First-principles data

GGA-PBEsol predicts that monoclinic Sn$_{6}$C$_{5}$ (C2/m, #12) has a volume per atom of 15.0 A^3/atom.
GGA-PBE gives cubic Mn$_{3}$AlC (Pm-3m, #221) (at 10 GPa) a volume per atom of 10.5 A^3/atom.
GGA-PBE predicts that rhombohedral Hf$_{5}$CN$_{4}$ (R-3m, #166) (-0.8% biaxial strain in the (0001) plane) has a volume per atom of 11.7 A^3/atom.
GGA-PBE gives rhombohedral Al$_{2}$InGaO$_{6}$ (R3, #146) (at 4 GPa) a calculated VBM–CBM gap of 3.40 eV.
Experimentally, PbS0.5Se0.5 (alloy, Fm-3m) has a band gap of 0.33 eV (300 K). HSE03 gives rhombohedral Pb$_{2}$SSe (R-3m, #166) a calculated direct band gap of 0.543 eV.
r²SCAN gives hexagonal KSrCO$_{3}$F (P-6m2, #187) (on the lattice of KCaCO3F) a mean nearest-neighbour distance of 1.772 Å and an average distance from the Sr site to its 2 nearest neighbors of 2.234 Å.
GFN1-xTB (tight binding) predicts that SnSi3C4 (P-43m) (-1% uniaxial strain along [111]) has a calculated VBM–CBM gap of 2.05 eV.
GGA-PBEsol gives orthorhombic CrNb$_{2}$CN$_{2}$ (Imm2, #44) a net magnetization of 0.29 μB per atom.
GGA-PBEsol gives monoclinic NbWMo$_{2}$ (Pm, #6) (+2% biaxial strain in the (001) plane, other dimensions held) (remark: doubtful) a strain energy of 21.59 meV atom⁻¹.
When unstrained AlN (wurtzite, P63mc) is measured, the static permittivity is 8.8. GGA-PBE gives layered hexagonal AlN (P63/mmc) (-1.5% biaxial strain in the (10-10) plane) an ε(0) of 17.5.
MACE-MPA-0 (machine-learned potential) predicts that tetragonal La$_{3}$Ni$_{2}$B$_{2}$N$_{3}$ (I4/mmm, #139) (-2.4% biaxial strain in the (001) plane) has a strain energy of 11.45 meV atom⁻¹ and a direction-averaged in-plane stress σ$_{ip}$ (positive for tension) of -5.581 GPa.
GGA-PBEsol gives B2 LiHg (-1.5% uniaxial strain along [110]) a density of states N(E) averaged over approximately E$_{F}$ ± 0.2 eV of 0.300 states/eV per atom, a mean carrier speed at the Fermi energy of 12.21 10⁵ m/s, a strain energy of 0.471 meV atom⁻¹ and a uniaxial tensile stress (negative in compression) of -0.524 GPa.
GGA-PBEsol predicts that orthorhombic SrTiO$_{2}$Se (Pmm2, #25) has a mass density of 4.710 g/cc, a mean nearest-neighbour distance of 2.178 Å, a cell parameter a of 3.817 Å, a lattice parameter b of 4.899 Å, a lattice parameter c of 4.647 Å and an average distance from the Sr site to its 2 nearest neighbors of 2.982 Å.
PET-MAD-S 1.6 (machine-learned potential) predicts that tetragonal Cd$_{4}$HgSe$_{5}$ (I-4m2, #119) has a volume per atom of 29.0 A^3/atom.
GGA-PBEsol gives tetragonal CoZnTe$_{2}$ (P-4m2, #115) a maximum site-projected spin moment of 1.604 μB.
GFN1-xTB (tight binding) predicts that Co2Ni2GeSi3 (Pm) (-1% biaxial strain in the (001) plane) has a strain energy of 1.344 meV atom⁻¹ and a direction-averaged in-plane stress σ$_{ip}$ (positive for tension) of -1.842 GPa.